Simulation summary

Compound & Symmetry & System & experimental value & Method & Remark & Result \\
\hline
Sc3MgRu2 & P4/mmm & - & - & r2SCAN meta-GGA & - & volume 19 Å³/atom \\
cesium sodium lead oxide CsNaPbO₃ & C2/c & - & - & r2SCAN+rVV10 & - & density 6.33 g/cm³; energy above competing phases 43 meV/atom; cohesive energy 3.68 eV/atom \\
LiCa3OsO6 & R-3c & (01-12) surface & - & r2SCAN meta-GGA & - & surface energy 1.2 J/m2 \\
B₂MgO₆Zr & R3̄ & - & - & r2SCAN meta-GGA & - & shear modulus 82 GPa; Young's modulus 209 GPa \\
wurtzite MgSe & P6₃mc & - & MgSe (zinc blende, F-43m): band gap 4.05 eV (300 K) & HSE06 hybrid DFT & - & calculated least direct gap 3.63 eV \\
Zr-Ir-Zn compound ZrIrZn & Cmcm & - & - & r2SCAN meta-GGA & - & density 11.32 g/cm³; energy above competing phases -118 meV/atom; cohesive energy 5.56 eV/atom; states at Fermi level 0.36 per eV per atom \\
copper manganese gallium selenide CuMnGaSe₃ & Cm & - & - & HSE06 hybrid DFT & - & calculated least direct gap 1.48 eV \\
LiCa4B3N6 & Im-3m & - & - & r2SCAN meta-GGA & - & shear modulus 53 GPa; Young's modulus 132 GPa \\
potassium lithium indium arsenide K₂LiInAs₂ & Cmce & - & - & r2SCAN+rVV10 & - & net moment 0.0 μB/atom \\
PtAgBi2 & P-3m1 & - & - & the RPA on the bulk modulus (on r2SCAN's orbitals) & - & bulk modulus by the RPA 85.5 GPa \\
Rh6Ga5 & Immm & - & - & r2SCAN meta-GGA & - & shear modulus 87 GPa; Young's modulus 228 GPa \\
kyawthuite (BiSbO4) & C2/c & - & - & AFQMC on cohesion (against r2SCAN) & - & correction by AFQMC to the cohesive energy 0.02 eV per atom \\
C₂N₂S₃ & Pnma & - & volume 20.20 Å³/atom (diffraction) & r2SCAN+rVV10 & - & volume 19 Å³/atom \\
tantalum cobalt silicide TaCoSi & Pnma & (101)-oriented surface, no spin & - & r2SCAN meta-GGA & - & surface energy 3.0 J/m2 \\
F₂Sr₂Te & P3̄m1 & gap: HSE06, wavelength: 589, thickness: 500 & - & an independent-particle absorption spectrum (r2SCAN, shifted to HSE06's gap) & - & calculated height of the onset of absorption above the band gap 1.12 eV; refractive index at 589 nm 2.02; birefringence at 589 nm 0.058 \\
O₁₃P₄Y₂ & C2/c & - & - & r2SCAN meta-GGA & - & bulk modulus 62 GPa \\
pilsenite (Bi₄Te₃) & - & (101̄7)-oriented surface & - & r2SCAN+D4 & - & work function 4.1 eV \\
vanadium ruthenium silicide V₃Ru₄Si & R3̄m & (011̄2)-oriented surface & - & r2SCAN meta-GGA & - & work function 3.7 eV \\
NaAl(CO₃)(OH)₂ & Imma & - & - & HSE06 hybrid DFT & - & calculated least direct gap 7.26 eV \\
FeNiAs & Pm & - & - & r2SCAN meta-GGA & - & energy of formation -0.1 eV/atom \\
hafnium iron silicide Hf₂Fe₃Si & P6₃/mmc & (101̄0)-oriented surface & - & r2SCAN+rVV10 & - & surface energy 2.9 J/m2 \\
Sc5S2 & C2/c & - & - & r2SCAN meta-GGA & - & density 3.38 g/cm³; energy above competing phases 95 meV/atom; cohesive energy 4.84 eV/atom; states at Fermi level 0.83 per eV per atom \\
cesium hafnium oxide Cs₂HfO₃ & Cmcm & - & - & r2SCAN meta-GGA & - & volume 22 Å³/atom \\
zirconium cobalt nitride Zr₄CoN₂ & Cmcm & - & - & r2SCAN meta-GGA & the magnetic order is undecided & largest atomic moment 0.97 μB; magnetisation 0.00 T; size of the spin polarisation at Fermi level 0.00 %; lead of parallel spins over the best other order -6 meV per magnetic atom \\